Simulation summary

(110) rutile-type SiO<sub>2</sub> surface, 12.0 Å thin film
functional: PBE+D3
conduction band minimum below the vacuum level: 4.2 eV
experiment: SiO2 (phase not stated): electron affinity 0.9 eV

beta-CdH<sub>2</sub>O<sub>2</sub>, neutral H vacancy defect (Vac<sub>H</sub>), 30 atoms per supercell, pure elements as reference
functional: SevenNet-0 (machine-learned potential)
remark: doubtful: it includes the strain energy of another functional's geometry
defect formation energy: 2.0 eV

(100) ZnYAsO surface (space group P4/nmm, tetragonal), 7.9 Å thin film
functional: HSE06@PBE
calculated E<sub>g</sub> (direct): 1.604 eV
experiment: bulk ZnYAsO (P4/nmm): band gap 1.9 eV (optical)

ZnSnO3 (space group C2/m)
functional: MACE-MPA-0 (machine-learned potential)
formation energy per atom: -1.7 eV/atom

ZnCdNi4O8 (space group F-43m)
functional: PBEsol+U
DOS near E<sub>F</sub> (about ±0.4 eV): 0.429 states/eV per atom
spin polarization near the Fermi level: 99.88 %
maximum site-projected spin moment: 1.336 μ_B

rock-salt ZrN
functional: DFT (PBE)
V/N: 12 Å³/atom
experiment: volume 11.99 Å³/atom (diffraction)

(110) 3C-SiC surface (space group F-43m, cubic), H-capped slab of thickness 12.4 Å
functional: DFT (PBE)
z<sub>max</sub> − z<sub>min</sub> of the non-H nuclei in the slab: 10.84 Å
closest contact distance among atoms other than hydrogen: 1.879 Å

AlGa<sub>5</sub>N<sub>6</sub> (space group Cm, monoclinic), neutral Ga vacancy defect (Vac<sub>Ga</sub>) (site 1 of 5), 24 atoms per supercell, pure elements as reference
functional: DFT (PBE)
defect formation energy: 6.9 eV

TiWO<sub>4</sub> (space group Cmmm, orthorhombic)
functional: PET-MAD-S 1.6 (machine-learned potential)
remark: without LO-TO splitting
highest Γ-point phonon frequency: 694 cm-1

S (space group C2, monoclinic)
functional: PBE+D3(BJ)
remark: doubtful
a: 7.497 Å
cell parameter along the b axis: 4.325 Å

Ti3MoN2 (space group Imm2), (100) surface, 6.2 Å film
functional: DFT-LDA
E<sub>vac</sub> − E<sub>F</sub>: 3.9 eV

(110) Mo<sub>3</sub>Nb<sub>2</sub> surface (space group I4/mmm, tetragonal), 6.7 Å thin film
functional: rev-vdW-DF2
E<sub>vac</sub> − E<sub>F</sub>: 4.8 eV

(100) WHfO<sub>4</sub> surface (space group Cmmm, orthorhombic), 13.5 Å thin film
functional: r2SCAN meta-GGA
DOS near E<sub>F</sub> (about ±0.2 eV): 0.304 states/eV per atom

Sn2S3Se (space group Cm)
functional: rev-vdW-DF2
V/N: 24 Å³/atom

fluorite-type CoSi2 (space group Fm-3m), (111) surface, 12.3 Å film
functional: optB86b-vdW
DOS near E<sub>F</sub> (about ±0.2 eV): 0.521 states/eV per atom

Hf2MnCo (space group P4/mmm), (110) surface, 4.4 Å film
functional: DFT (PBEsol)
remark: doubtful
nearest-neighbor distance averaged over all atoms: 2.476 Å
separation of the film's two opposite outermost atomic planes: 2.293 Å
separation of the closest pair of atoms: 2.475 Å

(11-20) In<sub>2</sub>PAs surface (space group R3m, rhombohedral), 10.6 Å thin film
functional: PBEsol+D3
conduction band minimum below the vacuum level: 4.0 eV

TiN, neutral Ti vacancy defect (Vac<sub>Ti</sub>), Ti-rich environment, 32 atoms per supercell
functional: DFT (PBE)
remark: doubtful
defect formation energy: 3.4 eV

Si<sub>3</sub>GeC<sub>4</sub> (space group P-43m, cubic)
functional: GFN1-xTB (tight binding)
bulk modulus B<sub>0</sub>: 194 GPa

(100) Si<sub>3</sub>CGe<sub>2</sub> surface (space group I-4m2, tetragonal), 5.4 Å thin film
functional: DFT-LDA
remark: doubtful: the cell's symmetry or starting geometry may have kept it from a lower structure
surface energy σ: 1.2 J/m2

(100) Pb<sub>2</sub>SSe surface (space group P4/nmm, tetragonal), 8.6 Å thin film
functional: DFT (PBEsol)
conduction band minimum below the vacuum level: 3.5 eV

SnGeO<sub>4</sub> (space group I4<sub>1</sub>md, tetragonal)
functional: HSE06@PBE
calculated E<sub>gap</sub>: 2.5 eV

delta3-MoN, neutral native N interstitial (N<sub>i</sub>), 32-atom supercell
functional: DFT (PBE)
maximum displacement of a host atom from its unrelaxed position: 0.350 Å

MoWS<sub>2</sub>Te<sub>2</sub> (space group Cm, monoclinic), sheet, N = 3 layers
functional: PET-OMAD-S+D3(BJ) (machine-learned potential)
cleavage energy: 0.9 J/m2

(10-10) InPd<sub>2</sub>La surface (space group P6<sub>3</sub>/mmc, hexagonal), 12.0 Å thin film
functional: DFT (PBEsol)
E<sub>vac</sub> − E<sub>F</sub>: 3.4 eV

(010) GeSiO<sub>4</sub> surface (space group Cmmm, orthorhombic), 15.3 Å thin film
functional: HSE06@PBE
calculated E<sub>gap</sub>: 4.0 eV

Sb<sub>4</sub>Se<sub>3</sub>Te<sub>3</sub> (space group Cm, monoclinic), sheet, N = 2 layers
functional: r2SCAN meta-GGA
calculated E<sub>gap</sub>: 0.5 eV
experiment: bulk Sb2Se1.5Te1.5 (alloy): optical gap 0.09 eV (optical properties)

BiSbSe2Te (space group R3m), sheet, 3 layers
functional: PBE+D3(BJ)
cleavage energy: 0.4 J/m2

Al<sub>4</sub>CuTi (space group I4/mmm, tetragonal), Au substituting for Cu (Au<sub>Cu</sub>), substitution level 1/4
functional: DFT-LDA
remark: doubtful
DOS near E<sub>F</sub> (about ±0.4 eV): 0.712 states/eV per atom

NbTaN<sub>2</sub> (space group Imm2, orthorhombic)
functional: MACE-MPA-0 (machine-learned potential)
bulk modulus B<sub>0</sub>: 407 GPa

AuFeTe2 (space group P-3m1), (10-10) surface, 14.3 Å film
functional: PW91
remark: doubtful
calculated E<sub>gap</sub>: 0.0 eV

Y2C electride (space group R-3m), (11-20) surface, 5.4 Å film
functional: r2SCAN meta-GGA
remark: doubtful: it includes the strain energy of another functional's geometry
surface energy σ: 1.5 J/m2